When Hg2Zn2S3Se [Pm] is calculated with HSE06, the calculated lowest direct band-gap energy E_dir is 0.983 eV.
We ran PBE on a 2D form of BiSbSeTe2 (uniaxially strained in-plane by +3%, normal to a shortest lattice vector) and found that its calculated lowest direct band-gap energy E_dir is 0.846 eV.
When C3Si3N8 [Pm] is calculated with HSE06@PBE, the calculated lowest direct band-gap energy E_dir is 3.979 eV.
We ran PBE on ZnCdTe2 [P-4m2] and found that its calculated lowest direct band-gap energy E_dir is 0.959 eV.
We ran r2SCAN on marcasite-type RuSb2 (remark: doubtful: the k-points may have missed a band edge, or a crossing of bands) and found that its calculated lowest direct band-gap energy E_dir is 0.631 eV. Experimentally, it has a smallest direct gap of 0.79 eV (orthorhombic marcasite-type, single crystal, along c, infrared reflectivity).
We ran HSE06@PBE on MgZnHfSnO6 [R3] (uniaxial [0001] strain of +2.4%) and found that its calculated lowest direct band-gap energy E_dir is 5.015 eV.
We ran PBEsol on 2H delafossite CuInO2 (remark: doubtful) and found that its calculated lowest direct band-gap energy E_dir is 0.785 eV.
We ran PBE on TiGeO4 [Cmmm] and found that its calculated lowest direct band-gap energy E_dir is 1.307 eV.
When ZnTiSb2 [R3m] is calculated with PBEsol (remark: doubtful: the gap is so narrow that the bands may be crossed or inverted), the calculated lowest direct band-gap energy E_dir is 0.749 eV.
When WSSe [Cm] (uniaxial [010] strain of +1.5%) is calculated with GFN1-xTB (tight binding), the calculated lowest direct band-gap energy E_dir is 1.853 eV. In experiments on WSSe (alloy, P63/mmc), the optical gap is 1.77 eV (1 layer, micro-photoluminescence peak).
When KLiBi2O6 [R32] (uniaxial [1-100] strain of -2%) is calculated with SCAN, the calculated lowest direct band-gap energy E_dir is 0.349 eV.
We ran GW (G0W0 from PBE) on SrNb2O6 [P4/mmm] and found that its calculated lowest direct band-gap energy E_dir is 3.303 eV. Experiment gives SrNb2O6 (P21/c) a band gap of 4.18 eV (powder, UV-vis diffuse reflectance absorption edge).
When Au2BiGaO4 [P-3m1] is calculated with r2SCAN, the calculated lowest direct band-gap energy E_dir is 1.420 eV.
When Ba2ZrTiO6 [P4/mmm] (+1.2% shear strain between [100] and [001]) is calculated with optB88-vdW, the calculated lowest direct band-gap energy E_dir is 1.974 eV.
When Si2N2O [Cmc2_1] (+1% (001) biaxial strain) is calculated with GW (G0W0 from PBE), the calculated lowest direct band-gap energy E_dir is 6.816 eV.
When ScGa2AlO6 [R3] (uniaxial [0001] strain of +2.4%) is calculated with GW (G0W0 from PBEsol), the calculated lowest direct band-gap energy E_dir is 6.123 eV.
When SiO2 [C2] (-2% (001) biaxial strain) is calculated with PBE, the calculated lowest direct band-gap energy E_dir is 5.742 eV. When unstrained SiO2 (P42/mnm) is measured, the optical gap is 8.75 eV (single crystal, 290 K, optical absorption threshold).
When InGaN2 [Pmn21] (-2% biaxial strain in the (001) plane) is calculated with LDA, the calculated lowest direct band-gap energy E_dir is 0.400 eV. Experiment gives In0.5Ga0.5N (alloy, wurtzite, P63mc) a band gap of 1.75 eV (film, 295 K, optical absorption).
When Cs2HfI6 [Fm-3m] (+3% biaxial strain in the (110) plane, other dimensions held) is calculated with r2SCAN, the calculated lowest direct band-gap energy E_dir is 2.561 eV.
When Ga2AlNP2 [Imm2] (20 GPa) is calculated with GW (G0W0 from PBE), the calculated lowest direct band-gap energy E_dir is 1.368 eV.
When Sn2SSe [Pmn21] (at 1.5 GPa) is calculated with GLLB-SC, the calculated lowest direct band-gap energy E_dir is 1.349 eV.
When a 2D form of InSbSeTe2 is calculated with HSE06, the calculated lowest direct band-gap energy E_dir is 1.200 eV.
When NaBaCeSbO6 [F-43m] is calculated with PBEsol, the calculated lowest direct band-gap energy E_dir is 2.075 eV.
We ran PBEsol on RbH8ScN4 [P4/n] and found that its calculated lowest direct band-gap energy E_dir is 3.066 eV.
We ran HSE06@PBE on Ge3Si3N8 [Pm] and found that its calculated lowest direct band-gap energy E_dir is 4.656 eV.
We ran HSE06@PBE on RbBr [Pm-3m] (+2.25% shear, axes [001] and [110]) and found that its calculated lowest direct band-gap energy E_dir is 5.822 eV. As measured, unstrained RbBr (Fm-3m) has a band gap of 7.7 eV (single crystal).
We ran PW91 on YGa2AlN4 [Pm] and found that its calculated lowest direct band-gap energy E_dir is 2.141 eV.
When InGaP2 [Cm] (+1% equibiaxial strain in (001), other strain components zero) is calculated with PBE, the calculated lowest direct band-gap energy E_dir is 1.060 eV. In experiments on unstrained Ga0.5In0.5P (alloy, F-43m), the band gap is 1.9 eV (298 K, direct, random alloy (disordered Ga/In)).
When Na2TaNbO6 [Amm2] (uniaxial [010] strain of +2.4%) is calculated with HSE06@PBE, the calculated lowest direct band-gap energy E_dir is 4.519 eV.
When K4ZnBiAs [R3m] (-1% biaxial strain in the (10-10) plane) is calculated with HSE06@PBE, the calculated lowest direct band-gap energy E_dir is 1.020 eV.
We ran revPBE on GaAl3In2N6 [P3m1] and found that its calculated lowest direct band-gap energy E_dir is 0.914 eV.
When zinc-blende ZnS [F-43m] (+2.25% shear strain between [001] and [110]) is calculated with PBEsol, the calculated lowest direct band-gap energy E_dir is 2.019 eV. When unstrained ZnS (sphalerite, F-43m) is measured, the band gap is 3.6 eV.